NaNb3O8 (Pmmn): theory against experiment

Volume. Calculations give 14.26 Å³/atom with HSE06 hybrid DFT and 14.21 Å³/atom with r2SCAN meta-GGA. Measurements give 14.05 Å³/atom (diffraction).